DFT results

- Mg2Co2AgZn5 (P4/mbm): r2SCAN meta-GGA theoretical band gap E_g 0.00 eV
- ZnTixGe1−xO3 (x = 0.375) (R-3, No. 148), random substitutional alloy: HSE06 hybrid DFT theoretical band gap E_g 4.82 eV
- palmierite-type Ba3Nb2O8 (R-3m, No. 166): r2SCAN meta-GGA theoretical band gap E_g 5.27 eV
- GaxCu1−xN (x = 0.938) (P63mc, No. 186), random substitutional alloy: HSE06 hybrid DFT theoretical band gap E_g 0.88 eV
- MgAlRhO4 (Fd-3m, No. 227), random substitutional alloy: HSE06 hybrid DFT theoretical band gap E_g 3.65 eV
- CaxY1−xVO3 (x = 0.125) (Pnma, No. 62), random substitutional alloy: HSE06 hybrid DFT theoretical band gap E_g 1.43 eV
- CuIn0.733Sc0.267O2 (R-3m), random alloy: HSE06 hybrid DFT theoretical band gap E_g 2.19 eV
- PtAu (P-3m1, No. 164): r2SCAN meta-GGA theoretical band gap E_g 0.00 eV; vs expt.: Au0.5Pt0.5 (alloy): band gap 0 eV (metallic, no gap)
- LaBiSn2O7 (Fd-3m, No. 227), random substitutional alloy: HSE06 hybrid DFT (remark: The cell didn't keep the structure that is given, since the atoms of one kind of site moved 0.26 Å together, so its values are those of a distorted form) theoretical band gap E_g 4.32 eV
- GaxSc1−xTaO4 (x = 0.9) (P2/c, No. 13), random substitutional alloy: HSE06 hybrid DFT theoretical band gap E_g 5.19 eV
- MgxZn1−xSe (x = 0.25) (P63mc, No. 186), random substitutional alloy: HSE06 hybrid DFT theoretical band gap E_g 2.75 eV
- SbBiSe3 (Pnma, No. 62), random substitutional alloy: HSE06 hybrid DFT theoretical band gap E_g 1.46 eV
- Sr2V0.75Fe0.25O4 (I4/mmm, No. 139), random substitutional alloy: HSE06 hybrid DFT (remark: One of its two starts of the spins gave no result, and may have been far lower, so its energies are only upper limits) theoretical band gap E_g 1.61 eV
- ZnSn(Sb1−xPx)2 (x = 0.104) (I-42d, No. 122), random substitutional alloy: HSE06 hybrid DFT theoretical band gap E_g 0.57 eV
- PtxW1−xSe2 (x = 0.619) (P-3m1, No. 164), random substitutional alloy: HSE06 hybrid DFT theoretical band gap E_g 0.44 eV
- Sr3Cu2Fe2O5S2 (I4/mmm, No. 139): r2SCAN meta-GGA theoretical band gap E_g 0.88 eV
- ZrxHf1−xO2 (x = 0.625) (P21/c, No. 14), random substitutional alloy: HSE06 hybrid DFT theoretical band gap E_g 5.31 eV
- rocksalt HfN: r2SCAN meta-GGA theoretical band gap E_g 0.00 eV; vs expt.: band gap 0 eV (a metal, no gap)
- YTixAl1−xO3 (x = 0.375) (Pnma, No. 62), random substitutional alloy: HSE06 hybrid DFT theoretical band gap E_g 2.40 eV
- LaScxPd1−xO3 (x = 0.75) (Pnma, No. 62), random substitutional alloy: HSE06 hybrid DFT theoretical band gap E_g 1.69 eV
- Bi2Te2Se0.867S0.133 (R-3m, No. 166), random substitutional alloy: HSE06 hybrid DFT theoretical band gap E_g 0.70 eV
- Sr2LaTa3O11 (Immm, No. 71): r2SCAN meta-GGA theoretical band gap E_g 3.59 eV
- BxMo1−xP (x = 0.969) (F-43m, No. 216), random substitutional alloy: HSE06 hybrid DFT theoretical band gap E_g 0.88 eV
- NbRuRhCu (Pmmm): r2SCAN meta-GGA theoretical band gap E_g 0.00 eV
- rocksalt MnSe: r2SCAN meta-GGA theoretical band gap E_g 1.51 eV; vs expt.: band gap 2.5 eV (NaCl type)
- HgAu2S2 (C2/m): r2SCAN+rVV10 theoretical band gap E_g 1.49 eV
- ZrxW1−xS2 (x = 0.952) (P-3m1, No. 164), random substitutional alloy: HSE06 hybrid DFT theoretical band gap E_g 0.94 eV
- Cu2CdGeTe3Se (I-42m, No. 121), random substitutional alloy: HSE06 hybrid DFT theoretical band gap E_g 0.73 eV
- Ca3.5Sr0.5IrO6 (R-3c, No. 167), random substitutional alloy: HSE06 hybrid DFT theoretical band gap E_g 1.33 eV
- (GaxY1−x)2Se3 (x = 0.75) (Cc, No. 9), random substitutional alloy: HSE06 hybrid DFT (remark: The cell didn't keep the structure that is given, since its atoms moved up to 1.9 Å from their sites, so its values are those of a distorted form) theoretical band gap E_g 2.14 eV
- Al0.938Mo0.062N (P63mc), random alloy: HSE06 hybrid DFT theoretical band gap E_g 1.90 eV
- In4.5Sc1.5WO12 (R-3), random alloy: HSE06 hybrid DFT theoretical band gap E_g 4.21 eV